Simulation summary

rhombohedral Ni1 Ru1 [No. 166] | PW91 | electronic density of states near the Fermi level (within about 0.2 eV): 1.409 states/eV per atom
rhombohedral Al2 C1 S1 [No. 160], -1% uniaxial deformation along [1$\bar{1}$00] | PBE | strain energy: 1.026 meV atom⁻¹ | uniaxial tensile stress (negative in compression): -1.874 GPa
trigonal S7 Se1 Sn3 Ti1 [No. 156], -1.5% uniaxial deformation along [11$\bar{2}$0] | LDA (remark: doubtful: the gap is so narrow that the bands may be crossed or inverted) | theoretical bandgap energy: 0.1 eV
CdCl2-type nickel chloride [No. 166], -1% isotropic strain within the (0001) plane | LDA | max. atomic spin moment m$_{s}$: 1.349 Bohr magnetons | strain energy: 1.630 meV atom⁻¹ | average in-plane stress (tensile positive): -1.465 GPa [lab value: unstrained NiCl2 (CdCl2 type, R-3m): ordered moment 2.11 μB (for Ni)]
monoclinic O3 S3 Sc4 [No. 10] | r2SCAN | lattice parameter a: 6.333 angstrom | b-axis lattice constant: 3.348 angstrom | c: 7.619 angstrom | theoretical density: 3.418 g cm⁻³ | mean nearest-neighbor separation: 2.247 angstrom | conventional unit cell angle β: 103.0 deg
RuIrCo [P3m1], +1% uniaxial strain along [11-20] | AM05 | electronic density of states near the Fermi level (within about 0.4 eV): 1.221 states/eV per atom | max. atomic spin moment m$_{s}$: 1.330 Bohr magnetons
tetragonal N1 Nb1 O1 [No. 109], +3% isotropic strain within the (001) plane | PBEsol | strain energy: 24.71 meV atom⁻¹ | average in-plane stress (tensile positive): 10.34 GPa
tetragonal Co3 Fe4 Pd1 [No. 123] | PBE | electronic density of states near the Fermi level (within about 0.2 eV): 0.689 states/eV per atom | degree of spin polarisation around E$_{F}$: -59.19 % | max. atomic spin moment m$_{s}$: 2.844 Bohr magnetons
TiGeSiO6 [P2], -2% biaxial strain in the (001) plane | HSE06 | theoretical smallest valence-to-conduction band gap at the same k-point: 6.191 eV
InGaAlP3 [P3m1] | WC | conduction-band effective mass: 0.12 m_e
hexagonal WS$_{2}$ (tungsten disulfide) [No. 186] | rev-vdW-DF2 | average volume per atom: 18 Å³/atom [lab value: WS2 (R3m): volume 17.74 Å³/atom (diffraction)]
HfTiTe6, sheet | PBEsol (remark: doubtful) | work function Φ: 4.9 eV
trigonal As1 Ga3 N2 [No. 156], -0.5% isotropic strain within the (0001) plane | r2SCAN | theoretical bandgap energy: 0.0 eV
body-centered cubic gold | optB88-vdW | average volume per atom: 18 Å³/atom [lab value: Au (Fm-3m): volume 16.96 Å³/atom (diffraction)]
tetragonal Fe2 Ni9 Pt1 [No. 123], +2% uniaxial deformation along [100] | PBE | c: 10.64 angstrom | theoretical density: 10.01 g cm⁻³ | mean nearest-neighbor separation: 2.485 angstrom | distance from platinum to the closest atom in its first coordination shell: 2.552 angstrom | distance from Pt to its farthest first-shell neighbor: 2.612 angstrom | mean transverse strain ε$_{trans}$: -0.698 %
orthorhombic ordered Sb$_{2}$S$_{1.5}$Se$_{1.5}$ [No. 26] | PBEsol+D3 | conduction-band effective mass: 0.40 m_e
hexagonal As1 I2 K1 Sr2 [No. 187] | PBEsol | ΔH$_{f}$: -1.5 eV/atom
monoclinic zirconia [No. 14] | PBE0@PBE | theoretical smallest valence-to-conduction band gap at the same k-point: 6.364 eV [lab value: smallest direct gap 5.3 eV (monoclinic, electron energy loss spectroscopy)]
orthorhombic Cu2 Ni1 Sn1 [No. 38], +2.25% uniaxial deformation along [100] | PBEsol | distance from Cu to its farthest first-shell neighbor: 2.880 angstrom | mean transverse strain ε$_{trans}$: -0.718 %
trigonal Re1 S2 Se2 Ta1 [No. 156] | PBE+D3(BJ) | average volume per atom: 19 Å³/atom
rhombohedral Ag1 Nb1 S3 [No. 148], ordered R3 structure with 38% unlike-atom pairs | r2SCAN | theoretical bandgap energy: 0.0 eV
tetragonal C5 Ta1 Zr4 [No. 139], -1.6% uniaxial deformation along [100] | PBE | electronic density of states near the Fermi level (within about 0.2 eV): 0.200 states/eV per atom
monoclinic Ge1 Ni4 Si3 Zr4 [No. 6] | MACE-MPA-0 (machine-learned potential) | lowest ω$_{opt}$(Γ) (< 0 if imaginary): 88.44 1/cm
hexagonal TbTe (terbium monotelluride) [No. 187], using the ZrTe cell parameters | PBE | magnetization M: 3.2 μB per atom
trigonal Hf1 S2 Se2 Sn1 [No. 156], [11$\bar{2}$0] axis strained by -2.25%, remaining dimensions unchanged | SevenNet-l3i5+D3(BJ) (machine-learned potential) | strain energy: 4.198 meV atom⁻¹ | uniaxial tensile stress (negative in compression): -2.559 GPa
Sn2SiGe3 [P3m1] | PBEsol | ΔH$_{f}$: 0.1 eV/atom
monoclinic Ag1 Al3 [No. 12] | PBE | electronic density of states near the Fermi level (within about 0.2 eV): 0.350 states/eV per atom
PtNi3Al4 [P4/mmm], +0.8% biaxial strain in the (001) plane | MACE-MPA-0 (machine-learned potential) | average volume per atom: 13 Å³/atom
monoclinic Br1 H1 Li6 S2 [No. 5] | LAK | conduction-band effective mass: 0.53 m_e
rhombohedral K4 P2 Sn1 [No. 166] | PET-OMat-S (machine-learned potential) | bulk elastic modulus: 13 GPa
InScO3 [P3m1], -2.4% biaxial strain in the (11-20) plane | GLLB-SC (remark: doubtful) | hole effective mass (harmonic mean over directions): 1.396 m_e
orthorhombic Al1 As2 Ga2 Sb1 [No. 44], +2.25% uniaxial deformation along [100] | r2SCAN | strain energy: 3.968 meV atom⁻¹ | uniaxial tensile stress (negative in compression): 2.292 GPa